First-principles data

the orthorhombic SiGe(010) surface (space group Imm2, orthorhombic) (11.9 Å slab, dangling bonds saturated with H) was studied in GLLB-SC, where its calculated lowest direct band-gap energy E_dir equals 1.656 eV. Within HSE06@PBE, the trigonal MgZnO2(11-20) surface (space group P3m1, trigonal) (thickness t = 6.5 Å) is found to have a calculated lowest direct band-gap energy E_dir of 4.003 eV. Experimentally, MgZnO2 (alloy, P63mc) has a band gap of 4.5 eV (film). Within DFT-LDA, the hexagonal lead sulfide(10-10) surface (space group P6_3mc, hexagonal) (thickness t = 10.7 Å) is found to have a calculated lowest direct band-gap energy E_dir of 0.639 eV. Experiment gives bulk PbS (rocksalt, Fm-3m) a smallest direct gap of 0.41 eV (300 K, direct). Within revPBE, the hexagonal GeHfO4(10-10) surface (space group P6_3mc, hexagonal) (thickness t = 5.2 Å) is found to have a calculated lowest direct band-gap energy E_dir of 1.237 eV. the rhombohedral GaAl4Sb5(11-20) surface (space group R3m, rhombohedral) (thickness t = 6.6 Å) was studied in GGA-PBE (remark: doubtful: the gap is so narrow that the bands may be crossed or inverted), where its calculated lowest direct band-gap energy E_dir equals 0.250 eV. Measurements on Al0.8Ga0.2Sb (alloy, F-43m) find a band gap of 1.49 eV (300 K, cast ingot, p-type 8.6e17 to 2.8e18 cm-3, optical). vacancy-ordered double perovskite cesium hexachlorostannate (space group Fm-3m, cubic) was studied in HSE06@PBE, where its calculated lowest direct band-gap energy E_dir equals 3.994 eV. When it is measured, the optical gap is 4.89 eV (powder, diffuse reflectance). Within HSE06@PBE, the α-quartz germanium dioxide(0001) surface (space group P3_221, trigonal) (thickness t = 9.5 Å) is found to have a calculated lowest direct band-gap energy E_dir of 5.465 eV. Measurements on bulk GeO2 (hexagonal, quartz type, P3121) find a band gap of 6.6 eV. The (11-20) surface of Cd3HgSeTe3 (space group R3m) (9.1 Å film) was studied in GGA-PBEsol, where its calculated lowest direct band-gap energy E_dir equals 1.136 eV. Within PBEsol+D3(BJ), the trigonal zinc silicon nitride(11-20) surface (space group P3m1, trigonal) (thickness t = 9.1 Å) is found to have a calculated lowest direct band-gap energy E_dir of 1.078 eV. the trigonal GaAlAsSb(11-20) surface (space group P3m1, trigonal) (thickness t = 6.2 Å) was studied in GGA-PBE, where its calculated lowest direct band-gap energy E_dir equals 0.883 eV. A sheet of tetragonal ZnCd3Se4 (space group I-42m, tetragonal) (3 ML) was studied in HSE06@PBE, where its calculated lowest direct band-gap energy E_dir equals 1.905 eV. the tetragonal GaNO4(100) surface (space group I-4, tetragonal) (thickness t = 4.5 Å) was studied in DFT-LDA, where its calculated lowest direct band-gap energy E_dir equals 3.285 eV. The (001) surface of Ga2Al2SiO8 (space group C2/m) (14.9 Å film) was studied in DFT-LDA, where its calculated lowest direct band-gap energy E_dir equals 1.712 eV. Within HSE06@PBE, a sheet of orthorhombic GeS (space group Pnma) (3 layers) is found to have a calculated lowest direct band-gap energy E_dir of 1.983 eV. In experiments on bulk GeS (Pnma), the smallest direct gap is 1.6 eV (single crystal, room-temperature absorption). tetragonal barium orthostannate (space group I4/mmm, tetragonal) was studied in r2SCAN+rVV10, where its calculated lowest direct band-gap energy E_dir equals 3.263 eV. the rhombohedral Mg4SiGe(11-20) surface (space group R-3m, rhombohedral) (thickness t = 9.0 Å) was studied in HSE06@PBE, where its calculated lowest direct band-gap energy E_dir equals 0.891 eV. A sheet of rhombohedral CaAsTe3 (space group R-3, rhombohedral) (3 ML) was studied in optB88-vdW, where its calculated lowest direct band-gap energy E_dir equals 0.594 eV. the rhombohedral In3Ga2PAs4(11-20) surface (space group R3m, rhombohedral) (thickness t = 6.3 Å) was studied in vdW-DF, where its calculated lowest direct band-gap energy E_dir equals 0.874 eV. Within DFT-LDA, rhombohedral indium monosulfide (space group R3m, rhombohedral) is found to have a calculated lowest direct band-gap energy E_dir of 0.491 eV. Experimentally, InS (β, orthorhombic) has a smallest direct gap of 2.58 eV. Within r2SCAN meta-GGA, the (110) surface of CsKS (space group F-43m) (8.2 Å film) is found to have a calculated lowest direct band-gap energy E_dir of 2.209 eV. Within HSE06@PBE, rhombohedral tungsten disulfide is found to have a calculated lowest direct band-gap energy E_dir of 2.459 eV. Experimentally, WS2 (R3m) has a smallest direct gap of 2.06 eV (3R, 77 K, A exciton transition energy, exciton binding not added). Within PBE+D3, rhombohedral Bi2SSeTe (space group R3m, rhombohedral) is found to have a calculated lowest direct band-gap energy E_dir of 0.225 eV. the cubic cadmium sulfide(110) surface (space group F-43m, cubic) (thickness t = 4.2 Å) was studied in HSE06@PBE, where its calculated lowest direct band-gap energy E_dir equals 2.964 eV. Experimentally, bulk CdS (sphalerite, F-43m) has a band gap of 2.42 eV (298 K). Within GGA-PBEsol, the orthorhombic TaNbO5(100) surface (space group Pmn2_1, orthorhombic) (thickness t = 9.6 Å) is found to have a calculated lowest direct band-gap energy E_dir of 2.033 eV.